* TlAs (Pm-3m, #221): PBEsol+SOC ΔH_f 0.3 eV atom⁻¹
* NaNbS2 (P63/mmc, #194), (0001)-plane biaxial strain: -0.75%: PET-MAD-S 1.6 (machine-learned potential) volume 18 Å³/atom; vs experiment: unstrained NaNbS2 (P63/mmc): volume 17.81 Å³/atom (diffraction)
* Zr2Mn3Fe9As7 (P-6, #174): PBE net magnetic moment μ 0.8 μ_B/atom
* ZnCdW2O8 (P2, #3), +0.8% axial strain in the [100] direction: PBE (remark: doubtful) m_h* (harmonic average over directions) 1.178 m_0
* AlSb (F-43m): LDA calculated E_gap 1.2 eV; vs experiment: band gap 1.58 eV (sphalerite, 300 K, indirect)
* GaVO4 (Cmmm): PET-OMAD-S (machine-learned potential) volume 10 Å³/atom
* NbTaAl6 (C2/m), +2% biaxial strain in the (001) plane, other dimensions held: PBEsol D(E) averaged from about 0.2 eV below to about 0.2 eV above E_F 0.152 states/eV per atom
* CrSBr (chromium thiobromide), 2D slab: MS2 conduction band minimum below the vacuum level 5.0 eV
* InGaAs2 (P3m1, #156), ε_biax = +3% in the (11-20) plane, all other strains zero: PBE energy difference ΔE with respect to the unstrained lattice 17.66 meV atom⁻¹, avg. in-plane stress (+ = tension) 3.450 GPa
* CuMnS2 (R-3m, #166): LAK (remark: not the ground state) D(E) averaged from about 0.2 eV below to about 0.2 eV above E_F 0.288 states/eV per atom, ⟨v_F⟩ 5.985 10⁵ m/s, spin polarization near the Fermi level 99.98 %, maximum local spin moment 4.157 μ_B
* Sn3Si (P3m1, #156), (0001)-plane biaxial strain: -3%: PBE+D3(BJ) energy difference ΔE with respect to the unstrained lattice 18.69 meV atom⁻¹, avg. in-plane stress (+ = tension) -2.956 GPa
* TaCo3 (Pm-3m, #221), fixed TaRu3 cell: PBE bulk elastic modulus 82 GPa
* CdZnS2 (P-4m2, #115): PBE m_h* (harmonic average over directions) 0.328 m_0
* PtNiCo2 (C2/m, #12): EAM (force field) shear modulus (VRH average) 57.21 GPa, Hill-averaged Young's modulus 156.2 GPa, ν_H 0.365, v_L (polycrystal) 4.530 km/s, isotropic aggregate V_S 2.085 km/s, Debye characteristic temperature from elastic data 307.9 K
* Ta2MoVC4 (C2/m, #12): PBEsol volume 10 Å³/atom
* InGaO3 (R-3, #148), +1.6% axial strain in the [0001] direction: PBEsol cell length a 5.213 Å, lattice parameter c 14.30 Å, ρ 6.886 g cm⁻³, mean nearest-neighbour distance 1.990 Å, shortest Ga nearest-neighbour distance 1.961 Å, maximum first-shell Ga–neighbour separation r_max 2.070 Å
* PbBi6Te10 (R-3m, #166), (0001)-plane biaxial strain: -1.5%: PBE+D3(BJ) out-of-plane strain ε_⊥ for the (0001) orientation 1.707 %
* Zr3C2 (P63/mmc, #194): LDA (remark: doubtful: it includes the strain energy of another functional's geometry) ΔH_f -0.8 eV atom⁻¹
* GeBi2Te4 (I-4m2, #119): rev-vdW-DF2 (remark: doubtful: it includes the strain energy of another functional's geometry) ΔH_f -0.1 eV atom⁻¹; vs experiment: GeBi2Te4 (alloy, R-3m): formation enthalpy -114 kJ/mol (quantitative DTA)
* Mn4O3F9 (C2, #5): r2SCAN maximum local spin moment 3.560 μ_B
* orthorhombic germanium(II) sulfide: GLLB-SC effective mass of electrons 0.28 m_0
* VMnNiSi (F-43m), at 16 GPa: PW91 net magnetic moment μ 0.2 μ_B/atom
* Ge2ZrNbO6 (Pmm2): PBEsol D(E) averaged from about 0.2 eV below to about 0.2 eV above E_F 0.226 states/eV per atom
* WCr3O12 (Pm, #6): rev-vdW-DF2 volume 12 Å³/atom